Within r2SCAN+rVV10, Sn3Yb9Na2O4 [Cmmm, orthorhombic] is found to have a density of 9.06 g/cm3, an energy above the convex hull of competing phases of 58 meV/atom, an E_coh of 4.25 eV atom⁻¹ and a DOS at the Fermi level of 0.93 per eV per atom. CdBaSiTe4 [P4/nbm, tetragonal] was studied in r2SCAN+rVV10, where its formation energy equals -0.80 eV atom⁻¹. Within r2SCAN meta-GGA, Fe16ZrHf3Sc4(110) [Cmm2, orthorhombic] is found to have an E_vac − EF of 3.54 eV. Within HSE06 hybrid DFT, ZnSiSb2 [I-42d, tetragonal] is found to have a calculated bandgap of 1.17 eV. Within r2SCAN meta-GGA, AuMn2V [P4/mmm, tetragonal] is found to have a site magnetic moment (max.) of 3.76 μ_B, a magnetisation μ0M of 0.00 T and a magnitude of the spin polarisation P at the Fermi energy of 0.00 %. Nb2SiC [P63/mmc, hexagonal] was studied in r2SCAN meta-GGA, where its density equals 6.74 g/cm3, its energy above the convex hull of competing phases equals 65 meV/atom, its E_coh equals 6.90 eV atom⁻¹ and its DOS at the Fermi level equals 0.30 per eV per atom. In experiments on VOF3 (P21/c), the volume is 13.02 Å³/atom (183 K, diffraction). vanadium oxytrifluoride [Imm2, orthorhombic] was studied in r2SCAN+rVV10, where its average volume per atom equals 12.2 Å³/atom. Within r2SCAN+rVV10, GaCu2BTe4 [I-42m, tetragonal] is found to have a calculated bandgap of 0.00 eV. In the lab, CdCON2H4Cl2 (P-1) shows a volume of 13.31 Å³/atom (diffraction). Within r2SCAN+rVV10, CdCON2H4Cl2 [P-1, triclinic] is found to have an average volume per atom of 12.8 Å³/atom. Within r2SCAN+rVV10, thallium(I) sulfide [P63/mmc, hexagonal] is found to have a shear modulus μ of 9 GPa and a Young's modulus (Y) of 24 GPa. Within HSE06 hybrid DFT, InBi3S6 [Ia-3, cubic] is found to have a calculated bandgap of 2.01 eV. Within HSE06 hybrid DFT, Cu2KPS4 [P3221, trigonal] is found to have a calculated smallest direct band-gap energy Eg,dir of 2.99 eV, a density of 3.32 g/cm3 and an energy above the convex hull of competing phases of 15 meV/atom. Cd8K16OTe15 [Pmc21, orthorhombic] was studied in r2SCAN+rVV10, where its net magnetization equals 0.00 Bohr magnetons per atom. Bi3SbS6 [Pmc21, orthorhombic] was studied in r2SCAN+D4, where its density equals 6.19 g/cm3 and its energy above the convex hull of competing phases equals 4 meV/atom. Si2OSeS2 [P-4n2, tetragonal] was studied in HSE06 hybrid DFT, where its calculated bandgap equals 3.45 eV. Within r2SCAN+rVV10, V4BaSb2O16 [P-3, trigonal] is found to have a density of 4.17 g/cm3 and an E_coh of 5.50 eV atom⁻¹. Within r2SCAN meta-GGA, PbMg2O4 [Pnma] is found to have a formation energy of -2.00 eV atom⁻¹. Zr3O [R-3, rhombohedral] was studied in r2SCAN meta-GGA, where its K0 equals 140 GPa. Within HSE06 (on a learned potential's structures, which DFT didn't relax again where its forces were small, with any size correction from that potential's own relaxations, and in HSE06's lattice), calcium zirconate [R3c, rhombohedral] (ion: O, by: vacancy, directions: 3) (remark: here with no correction for the supercell's size) is found to have an O vacancy migration barrier for 3D diffusion (HSE06) of 0.59 eV. Within r2SCAN+rVV10, HgZnTe2 [P-4m2] is found to have a net magnetization of 0.00 Bohr magnetons per atom. Within r2SCAN+rVV10, BiSiS3 [R-3, rhombohedral] is found to have a formation energy of -0.55 eV atom⁻¹. Within HSE06 hybrid DFT, InAlCl4 [P21/c] is found to have a calculated bandgap of 5.02 eV. cadmoindite (cadmium indium sulfide) was studied in r2SCAN+rVV10, where its shear modulus μ equals 24 GPa and its Young's modulus (Y) equals 65 GPa. Within r2SCAN meta-GGA, Sc6V26C27 [Pm-3m] (remark: the magnetic order is undecided) is found to have a site magnetic moment (max.) of 0.19 μ_B, a magnetisation μ0M of 0.02 T, a magnitude of the spin polarisation P at the Fermi energy of 2 % and an energy advantage of parallel spin alignment over the best alternative arrangement of -1 meV per magnetic atom. BeCu2SiTe4 [I-4, tetragonal] was studied in r2SCAN+rVV10, where its formation energy equals -0.19 eV atom⁻¹. Within r2SCAN meta-GGA, Zn3CuZr5 [I4mm, tetragonal] is found to have a density of 7.05 g/cm3, an energy above the convex hull of competing phases of 19 meV/atom, an E_coh of 4.32 eV atom⁻¹ and a DOS at the Fermi level of 0.47 per eV per atom. Al2BeLa2O7 [P-421m, tetragonal] was studied in r2SCAN meta-GGA, where its shear modulus μ equals 62 GPa and its Young's modulus (Y) equals 161 GPa. Within r2SCAN+rVV10, AlGa2Ta [I-4m2, tetragonal] is found to have a formation energy of -0.30 eV atom⁻¹. Within HSE06 hybrid DFT, AlZnAsS [Pmn21, orthorhombic] is found to have a calculated smallest direct band-gap energy Eg,dir of 2.52 eV and a calculated energy gap including spin-orbit interaction of 2.49 eV. Within r2SCAN meta-GGA, Ta4Mo9Sb2As2 [C2/m] (no spin) is found to have an average volume per atom of 17.5 Å³/atom. TiIn2O3 [Pnma, orthorhombic] was studied in r2SCAN meta-GGA, where its calculated smallest direct band-gap energy Eg,dir equals 1.38 eV. Within r2SCAN meta-GGA, Sc2Ba3Te2O12 [Pn-3m, cubic] is found to have a formation energy of -2.61 eV atom⁻¹.